First-principles data

PtHgSi (space group F-43m)
functional: DFT-PBEsol
density of states within about 0.2 eV of the Fermi energy: 0.482 states/eV per atom
average band velocity magnitude at EF: 8.393 10⁵ m/s

Nb₂Ru₄CuAl₃ (space group Amm2, orthorhombic), +1.6% biaxial strain in the (010) plane, other dimensions held
functional: DFT-r2SCAN
density of states within about 0.2 eV of the Fermi energy: 0.482 states/eV per atom
strain energy Es: 10.07 meV atom⁻¹
half-trace of the in-plane stress tensor (compression negative): 6.881 GPa

WMoMnB₂ (space group Cmmm, orthorhombic)
functional: DFT-PBEsol
density of states within about 0.2 eV of the Fermi energy: 0.499 states/eV per atom
spin polarization around the Fermi energy: 9.67 %
maximum atom-resolved spin moment: 1.836 μB

TmCd (space group Pm3̄m, cubic)
functional: DFT-PBE
remark: doubtful: the average over energy may be far from the value at the Fermi level itself, and can even change the other way
density of states within about 0.2 eV of the Fermi energy: 4.065 states/eV per atom
average band velocity magnitude at EF: 0.988 10⁵ m/s
spin polarization around the Fermi energy: -84.96 %

rock salt mercuric telluride
functional: DFT-PBEsol
density of states within about 0.2 eV of the Fermi energy: 0.547 states/eV per atom
average band velocity magnitude at EF: 8.628 10⁵ m/s
energy relative to the P3221 phase: 36.10 meV atom⁻¹

InScMn₂O₆ (space group P3̄m1, trigonal)
functional: LAK
density of states within about 0.2 eV of the Fermi energy: 0.079 states/eV per atom
spin polarization around the Fermi energy: 100 %
maximum atom-resolved spin moment: 3.738 μB

PtMn (space group P4/mmm)
functional: DFT-PBEsol
remark: not the ground state
density of states within about 0.2 eV of the Fermi energy: 0.618 states/eV per atom
average band velocity magnitude at EF: 4.816 10⁵ m/s
spin polarization around the Fermi energy: -5.99 %
maximum atom-resolved spin moment: 3.625 μB
expt.: ordered moment 4.3 μB (powder, for Mn, 295 K, neutron diffraction)

WAl (space group P4/mmm, tetragonal), on the lattice of TiAl
functional: DFT-r2SCAN
density of states within about 0.2 eV of the Fermi energy: 0.708 states/eV per atom
average band velocity magnitude at EF: 6.307 10⁵ m/s
elastic constant C11: 322.6 GPa
elastic constant C12: 45.57 GPa
elastic constant C13: 140.3 GPa
elastic constant C33: 207.6 GPa

VSSe (space group P6̄m2, hexagonal), -1% biaxial strain in the (0001) plane
functional: PBE+D3(BJ)
density of states within about 0.2 eV of the Fermi energy: 0.539 states/eV per atom
spin polarization around the Fermi energy: -19.93 %
maximum atom-resolved spin moment: 0.691 μB
strain energy Es: 2.492 meV atom⁻¹
half-trace of the in-plane stress tensor (compression negative): -1.993 GPa

L10 NiFe (space group P4/mmm, tetragonal)
functional: WC
density of states within about 0.2 eV of the Fermi energy: 0.624 states/eV per atom
average band velocity magnitude at EF: 4.755 10⁵ m/s
spin polarization around the Fermi energy: -38.14 %
maximum atom-resolved spin moment: 2.600 μB
expt.: Fe0.5Ni0.5 (alloy, Fm-3m): ordered moment 2.6 μB (for Fe, neutron diffraction and magnetometry)

Ag₃Zn₃Ge₂ (space group Pmm2, orthorhombic), +1.6% biaxial strain in the (001) plane
functional: PBE+D3
density of states within about 0.2 eV of the Fermi energy: 0.345 states/eV per atom

Re₂SSe₂Te (space group P3m1, trigonal)
functional: rev-vdW-DF2
density of states within about 0.2 eV of the Fermi energy: 0.834 states/eV per atom

NiSn₄ (space group Ccce, orthorhombic)
functional: DFT-PBE
density of states within about 0.2 eV of the Fermi energy: 0.375 states/eV per atom

Rb₂WI₆ (space group Fm3̄m, cubic)
functional: WC+SOC
density of states within about 0.2 eV of the Fermi energy: 0.984 states/eV per atom

hafnium ditelluride (space group P3̄m1, trigonal)
functional: LDA+SOC
density of states within about 0.2 eV of the Fermi energy: 0.319 states/eV per atom
average band velocity magnitude at EF: 5.084 10⁵ m/s

WSiC₂ (space group Pmn2₁, orthorhombic), +2.25% biaxial strain in the (010) plane
functional: DFT-PBEsol
density of states within about 0.2 eV of the Fermi energy: 0.451 states/eV per atom
strain energy Es: 12.79 meV atom⁻¹
half-trace of the in-plane stress tensor (compression negative): 7.972 GPa

tetragonal perovskite SRO (space group I4/mcm, tetragonal), +3.6% uniaxial strain along [100]
functional: DFT-PBEsol
density of states within about 0.2 eV of the Fermi energy: 0.621 states/eV per atom
spin polarization around the Fermi energy: -18.33 %
maximum atom-resolved spin moment: 1.017 μB
strain energy Es: 8.604 meV atom⁻¹
uniaxial stress σ (positive in tension): 6.373 GPa
expt.: unstrained SrRuO3 (perovskite, Pnma): ordered moment 1.4 μB (for Ru, neutron diffraction)

VSnHfSe₆ (space group P3m1, trigonal)
functional: rev-vdW-DF2
density of states within about 0.2 eV of the Fermi energy: 0.347 states/eV per atom
spin polarization around the Fermi energy: 66.07 %
maximum atom-resolved spin moment: 1.316 μB

SnZnS₂ (space group P4/mmm, tetragonal)
functional: DFT (LDA)
density of states within about 0.2 eV of the Fermi energy: 0.226 states/eV per atom

Ta₂Nb₄C₃ (space group C2/m, monoclinic), C2/m order with 50% unlike pairs
functional: DFT (LDA)
density of states within about 0.2 eV of the Fermi energy: 0.387 states/eV per atom

HfNi₂Si₂ (space group I4/mmm, tetragonal), +2% uniaxial strain along [001]
functional: PW91
density of states within about 0.2 eV of the Fermi energy: 0.567 states/eV per atom

IrNiCu₄Ga₄ (space group P4mm, tetragonal), -0.75% uniaxial strain along [001]
functional: DFT-PBEsol
density of states within about 0.2 eV of the Fermi energy: 0.436 states/eV per atom
strain energy Es: 0.088 meV atom⁻¹
uniaxial stress σ (positive in tension): -0.336 GPa

HfNbC₂ (space group P4/mmm, tetragonal), -1.6% biaxial strain in the (100) plane
functional: DFT-r2SCAN
density of states within about 0.2 eV of the Fermi energy: 0.274 states/eV per atom
average band velocity magnitude at EF: 7.664 10⁵ m/s
strain energy Es: 12.49 meV atom⁻¹
half-trace of the in-plane stress tensor (compression negative): -10.54 GPa

WMo2ReS8, sheet, -1.2% biaxial strain in its plane
functional: GFN1-xTB (tight binding)
density of states within about 0.2 eV of the Fermi energy: 0.322 states/eV per atom
strain energy Es: 3.186 meV atom⁻¹
mean normal membrane stress (tension positive): -1.317 N/m

LiBa3N (space group P63/mmc)
functional: LDA (VWN)
density of states within about 0.2 eV of the Fermi energy: 0.783 states/eV per atom

HfNb₂CN₂ (space group P3m1, trigonal)
functional: r2SCAN+rVV10
density of states within about 0.2 eV of the Fermi energy: 0.415 states/eV per atom

TaTi3Si4 (space group Pmmm), +1.5% biaxial strain in the (001) plane
functional: DFT-PBEsol
density of states within about 0.2 eV of the Fermi energy: 0.611 states/eV per atom
strain energy Es: 3.100 meV atom⁻¹
half-trace of the in-plane stress tensor (compression negative): 2.288 GPa

Mg4GaSb (space group R-3m)
functional: LAK
density of states within about 0.2 eV of the Fermi energy: 0.131 states/eV per atom

TaNb₃N₄ (space group R3̄m, rhombohedral), at 1.5 GPa
functional: DFT-PBEsol
density of states within about 0.2 eV of the Fermi energy: 0.437 states/eV per atom

Pt (space group Fm-3m)
functional: DFT-PBE
density of states within about 0.2 eV of the Fermi energy: 1.872 states/eV per atom
average band velocity magnitude at EF: 4.141 10⁵ m/s
arithmetic mean of the Voigt and Reuss shear moduli: 63.29 GPa
Young's modulus (Voigt–Reuss–Hill average): 175.1 GPa
elastic constant C11: 313.6 GPa
elastic constant C12: 218.0 GPa
expt.: shear modulus 64.1 GPa, Young's modulus 168 GPa (isotropic), C11 346.7 GPa (fcc, 298 K), C12 251 GPa (cubic, single crystal, 298 K)

Sr₂TiVTe₆ (space group P3̄m1, trigonal)
functional: RPBE
density of states within about 0.2 eV of the Fermi energy: 0.805 states/eV per atom
spin polarization around the Fermi energy: 39.82 %
maximum atom-resolved spin moment: 1.273 μB

TiWCo₃Ni₃ (space group Pmm2, orthorhombic), on the lattice of TiWRu3Ni3
functional: DFT (LDA)
density of states within about 0.2 eV of the Fermi energy: 0.693 states/eV per atom
spin polarization around the Fermi energy: -37.54 %
maximum atom-resolved spin moment: 0.272 μB